Simulation summary

ordered GeS0.5Se0.5 in Pmn2_1
functional: optB88-vdW
volume per atom: 24 Å^3/atom

B2 AlNi, P = 4.5 GPa
functional: r2SCAN+rVV10
volume per atom: 11 Å^3/atom
expt.: AlNi (Pm-3m) at ambient pressure: volume = 11.96 Å³/atom (diffraction)

barium calcium titanium oxide (BaCa2Ti3O9) in Cmmm, P = 4.5 GPa
functional: r²SCAN
volume per atom: 12 Å^3/atom

silver scandium telluride (AgScTe2) in P-4m2, P = 1 GPa
functional: PET-OMat-S (machine-learned potential)
volume per atom: 34 Å^3/atom

RhCuAl4 in P4/mmm, at 10 GPa
functional: PBEsol
volume per atom: 15 Å^3/atom

yttrium scandium tantalum oxide (YScTa2O8) in P2
functional: rSCAN
volume per atom: 12 Å^3/atom

MoAl3 in I4/mmm
functional: MACE-MPA-0 (machine-learned potential)
volume per atom: 15 Å^3/atom
expt.: MoAl3 (Cm): volume = 15.11 Å³/atom (diffraction)

bct Sn in I4/mmm, -3.6% uniaxial strain along [100]
functional: GFN1-xTB (tight binding)
volume per atom: 20 Å^3/atom
expt.: unstrained Sn (I4/mmm): volume = 29.51 Å³/atom (diffraction)

lanthanum yttrium scandium oxide (LaYSc2O6) in P-3m1
functional: MACE-MPA-0+D3(BJ) (machine-learned potential)
volume per atom: 14 Å^3/atom

ordered Ga0.5Al0.5N in I4_1/amd, P = 9 GPa
functional: PBE
volume per atom: 9 Å^3/atom

ZrSe2 in P-3m1, -1% uniaxial strain along [1-100]
functional: MACE-MPA-0+D3(BJ) (machine-learned potential)
volume per atom: 24 Å^3/atom

ordered Ta0.5Nb0.5WC2 in P2/m
functional: PBE
volume per atom: 11 Å^3/atom